First-principles data

Ga2Al2N2AsP (P2), neutral gallium on the phosphorus site (GaP), supercell size: 32 atoms; DFT (r2SCAN); density of states within about 0.4 eV of the Fermi level 0.148 states/eV per atom
Ge2Si (Imma), neutral lithium at an interstitial site (Li_i), supercell of 30 atoms, under germanium-rich conditions; PET-OMat-S (machine-learned potential); formation energy -0.06 eV
ordered Sc0.25Ga0.75N (Pm-3m); DFT-PBEsol; energy of mixing from ScN and GaN in the Fm-3m structure 79.60 meV/atom
WMo2Se6 (Cm), sheet, 1 layer; DFT (LDA); ionization potential 5.59 eV
MgAl (R-3m), (10-10) surface, 8.8 Å film; DFT-PBE; density of states within about 0.2 eV of the Fermi level 0.441 states/eV per atom
AuCuSn2(001) (Pnnm), 4.4 Å thin film; DFT-PBE; work function 4.31 eV
Sn4S7Se (R3m), neutral Se-on-Sn antisite (next to 6 S), 24-atom cell; DFT (LDA); mean outward shift of the defect site's first shell of neighbours -0.037 Å; largest shift of a host atom 0.051 Å
Ga2Al3AsSb4 (Imm2); DFT (LDA) (remark: doubtful: it includes the strain energy of another functional's geometry); formation energy -0.17 eV/atom
3R-niobium(IV) selenide, free-standing 2D crystal, number of layers: 1; PBE+D3(BJ); density of states within about 0.2 eV of the Fermi level 0.888 states/eV per atom
Na2AgIn3S6 (C2/m), P substituting for S (site 2 of 2), 1 in 18; DFT (r2SCAN) (remark: doubtful); net spin moment of the cell 0.336 μB; largest spin moment on one atom 0.073 μB
MgCdSe2 (P3m1), (11-20) surface, 6.4 Å film; DFT-PBEsol; electron affinity 3.78 eV
MoSiC2(11-20) (P63mc), 6.2 Å thin film; DFT-PBEsol; mean distance to the nearest neighbour 1.870 Å; distance between the film's outermost nuclei 4.942 Å; shortest distance between two atoms 1.794 Å
Hf2Zr2CN3 (R-3m); PET-MAD-S 1.6 (machine-learned potential); shear modulus (Hill average) 142.3 GPa; Young's modulus (Hill average) 346.2 GPa; elastic constant C11 389.0 GPa; elastic constant C12 103.5 GPa; elastic constant C13 124.9 GPa; elastic constant C33 347.9 GPa
zinc tin nitride (R3m), neutral zinc vacancy (VZn), supercell size: 28 atoms; DFT (LDA); largest spin moment on one atom 0.457 μB
W2Mo2S7Te (P3m1), antimony on the tungsten site (SbW) (next to 6 S), 1 in every 6 substituted; DFT-PBE (remark: doubtful); net spin moment of the cell 0.082 μB; largest spin moment on one atom 0.023 μB
Mg8As4Br3Cl (R-3m); SevenNet-0 (machine-learned potential); formation energy -0.95 eV/atom
CrGeTe2, slab model of the (10-10) surface, thickness ≈ 11 Å, indices referred to the ordered cell; DFT-PBE; work function 4.35 eV
Rb2Ca2AsSb (P4mm), ε_biaxial = +1.5%, strain plane (001); HSE06@PBE; theoretical widest gap near the Fermi level 2.041 eV; theoretical gap between filled and empty levels 2.041 eV
ZrNiAl (P-62m); DFT-PBEsol; density of states within about 0.4 eV of the Fermi level 0.578 states/eV per atom
CrB-type ZrNi(001), 10.0 Å thin film; DFT-PBEsol; mean distance to the nearest neighbour 2.557 Å; distance between the film's outermost nuclei 7.877 Å; shortest distance between two atoms 2.529 Å
W4SnMo3S16 (P-6m2); DFT-PBE (remark: doubtful: it includes the strain energy of another functional's geometry); energy of mixing from WMoS4 and WSnS4 in the P-6m2 structure 92.83 meV/atom
ordered Cd0.25Zn0.75Se (Pmm2), iodine on the selenium site (ISe) (next to 4 Zn), biaxially strained by +1.2% in the (100) plane ({110} in cubic notation), substituted fraction 1/16; DFT-PBEsol (remark: doubtful: it includes the strain energy of another functional's geometry); substitution energy 1.03 eV
ordered Si0.5Ge0.5 (P3m1), neutral germanium on the silicon site (GeSi) (site 1 of 4), supercell of 32 atoms, under germanium-rich conditions; PET-OMat-S (machine-learned potential); formation energy 0.05 eV
Fe8CN (Fm-3m), neutral carbon on the nitrogen site (CN), 40-atom cell, chemical potentials of the pure elements; DFT-PBE; formation energy 0.57 eV
ordered Si0.5Ge0.375Sn0.125 (P3m1), neutral tin vacancy (VSn), 32-atom cell, chemical potentials of the pure elements; DFT-PBE; formation energy 1.33 eV
ordered AlP0.5Sb0.5(11-20) (R3m), 12.4 Å thin film; DFT-PBEsol (remark: doubtful: it includes the strain energy of another functional's geometry); surface energy 0.62 J/m2
indium monoiodide(010) (Cmcm), 6.2 Å thin film; DFT (LDA); electron affinity 2.87 eV
skippenite (Bi2Se2Te) (R-3m), sheet, 1 layer; HSE06@PBE; theoretical band gap 1.71 eV [observed: bulk Bi2Se2Te (alloy, R-3m): band gap 0.25 eV (ARPES at 10-80 K)]
ordered Sb2Te2.5Se0.5 (Cm); DFT (r2SCAN) (remark: doubtful: the gap is so narrow that the bands may be crossed or inverted); theoretical band gap 0.07 eV
Sn5Ge2Si5 (Pmm2), gallium on the silicon site (GaSi) (site 4 of 5), 1 in every 10 substituted; DFT (r2SCAN) (remark: doubtful: it includes the strain energy of another functional's geometry); substitution energy -0.21 eV
InBP2 (R3m); DFT-PBEsol; formation energy 0.15 eV/atom
PdCuIn4 (I422); revPBE; volume 21.6 Å³/atom